Calculated properties

## VFe (Pm-3m)
PET-OMat-S (machine-learned potential) results
volume: 12 Å3/atom
expt.: volume = 12.32 Å³/atom (diffraction)

## PbSbS2Br (C2/m), +2% uniaxial strain along [100]
WC results
volume: 28 Å3/atom

## Ti2NbN3 (P-3m1), +0.75% uniaxial strain along [0001]
PET-OMat-S (machine-learned potential) results
volume: 10 Å3/atom

## SrAl2PbO6 (P4/mmm), at p = 12 GPa
DFT (PBEsol) results
volume: 10 Å3/atom

## SbBN2 (R3m)
PET-OMat-S (machine-learned potential) results
volume: 11 Å3/atom

## Cd8Se2Te3S3 (Pm)
DFT (PBE) results
volume: 31 Å3/atom

## body-centered cubic W
DFT (PBE) results
volume: 16 Å3/atom
expt.: volume = 15.85 Å³/atom (diffraction)

## GaAl2BN4 (Pm)
DFT (PBEsol) results
volume: 9 Å3/atom

## wurtzite GaN
LAK results
volume: 12 Å3/atom
expt.: volume = 11.52 Å³/atom (diffraction)

## SbVAs2F2 (P-6m2), biaxially strained by -3% in the (0001) plane
PBE+D3(BJ) results
volume: 16 Å3/atom

## RuNi2Si6 (P-3m1)
PET-OMat-S (machine-learned potential) results
volume: 14 Å3/atom

## MnZn4S5 (P3m1), biaxially strained by -2.4% in the (11-20) plane
MACE-MPA-0+D3(BJ) (machine-learned potential) results
volume: 19 Å3/atom

## Hf2TaNbC4 (Cmmm)
PET-MAD-S 1.6 (machine-learned potential) results
volume: 12 Å3/atom

## Hf5NbN6 (C2/m), -1% uniaxial deformation along [100]
DFT (PBEsol) results
volume: 11 Å3/atom

## Li2As3 (C2/m)
SevenNet-l3i5 (machine-learned potential) results
volume: 23 Å3/atom

## InGaS3 (P6_3/mmc)
DFT (r2SCAN) results
volume: 21 Å3/atom